First-principles data

With PBEsol, we obtain for the (010) face of orthorhombic O5 Ta2 (Pmmn, No. 59) (film 13.1 angstroms in thickness) (remark: doubtful: it includes the strain energy of another functional's geometry) an E_surf of 0.86 J m-2. With PBE, we obtain for P substituting for S in ZnCo2S4 (I41/amd) (1 in 16) (remark: doubtful: the moment doesn't fit the electron count, so bands are partly filled on this k-mesh) a net spin magnetization integrated over the cell of 0.659 μB and a maximum site-projected spin moment of 0.093 μB. Calculations on a neutral Zn vacancy in MgZnO2 (P3m1) (under -1% of biaxial strain in the (0001) plane, 36-atom cell, from the pure elements) with PBE yield an energy of formation of 5.55 eV. In the lab, As1 O4 P1 (Pnma) shows a volume of 12.71 Å³/atom (diffraction). With rev-vdW-DF2, we obtain for orthorhombic As1 O4 P1 (Pnma, No. 62) an average volume per atom of 12.5 A^3/atom. Calculations on trigonal Al1 N3 Sc1 Y1 (P3m1, No. 156) with LDA yield a formation energy per atom of -1.85 eV per atom. Calculations on tetragonal Cd1 Hg1 Na1 Sc1 (P4mm, No. 99) with PET-OMat-S (machine-learned potential) yield a second-order elastic constant C44 of 22.33 GPa, a VRH Poisson's ratio of 0.302, a speed of sound (longitudinal, polycrystalline) of 2.663 km/s, a transverse wave speed c_T in a polycrystalline solid of 1.417 km/s and a Debye temperature from elastic wave velocities of 163.5 K. With LDA, we obtain for trigonal H1 Si1 (P-3m1, No. 164) (remark: doubtful: it includes the strain energy of another functional's geometry) a formation energy per atom of 0.00 eV per atom. Experimentally, VO2 (P21/c) has a work function of 4.81 eV. With PBEsol, we obtain for the (100) face of tetragonal rutile VO2 (film 4.5 angstroms in thickness) a work function of 5.45 eV.